crystal; symmetry; system; functional; remark; result; experimental value
RhIrO4(100) surface; Cmmm, no. 65; 6.4 Å film; PBE; -; electronic DOS in a window of about ±0.2 eV centered on the Fermi energy 0.870 states/eV per atom; -
BaSrTiSnO6; I-4; -; SevenNet-l3i5+D3(BJ) (machine-learned potential); -; B0 158 GPa; -
orthorhombic lead(II) oxide; -; -; PBE+D3; -; mean atomic volume 20.3 A^3/atom; volume = 19.30 Å³/atom (diffraction)
Al2CO; Ima2; (100) surface, 7.9 Å film; r2SCAN; -; electron affinity χ 4.35 eV; -
C1b NiMnSb(110) surface; -; 6.3 Å film; PBE; -; workfunction 4.45 eV; -
MoRu3Si4; P-6m2, no. 187; -; AM05; -; calculated Eg 0.00 eV; -
IrGe; Pnma, no. 62; -; r2SCAN; -; electronic DOS in a window of about ±0.2 eV centered on the Fermi energy 0.510 states/eV per atom; -
InGaN2; P3m1; neutral N vacancy (next to 1 Ga and 3 In), 32-atom cell; PBE; -; "calculated widest band gap in the vicinity of the Fermi level 0.831 eV; calculated E_LUMO − E_HOMO 0.000 eV"; In0.5Ga0.5N (alloy, wurtzite, P63mc): band gap = 1.75 eV (film, 295 K, optical absorption)
Ti2WSSe5; -; sheet; PBE; -; ΔEf -0.85 eV atom⁻¹; -
Sr2TiNbO6; I4/m; K substituting for Sr, 1 in 6; SCAN; -; electronic DOS in a window of about ±0.4 eV centered on the Fermi energy 0.188 states/eV per atom; -
ordered Sb2Se1.5Te1.5; P-1, no. 2; neutral H interstitial defect, 30-atom cell, from the pure elements; PBE+D4; doubtful: it includes the strain energy of another functional's geometry; ΔEf 0.93 eV; -
Ga3PAs2; P3m1; neutral P vacancy, 24-atom cell; PBE; doubtful: the moment doesn't fit the electron count, so bands are partly filled on this k-mesh; "total spin magnetic moment of the cell 0.774 Bohr magnetons; maximum site-projected spin moment 0.039 Bohr magnetons"; -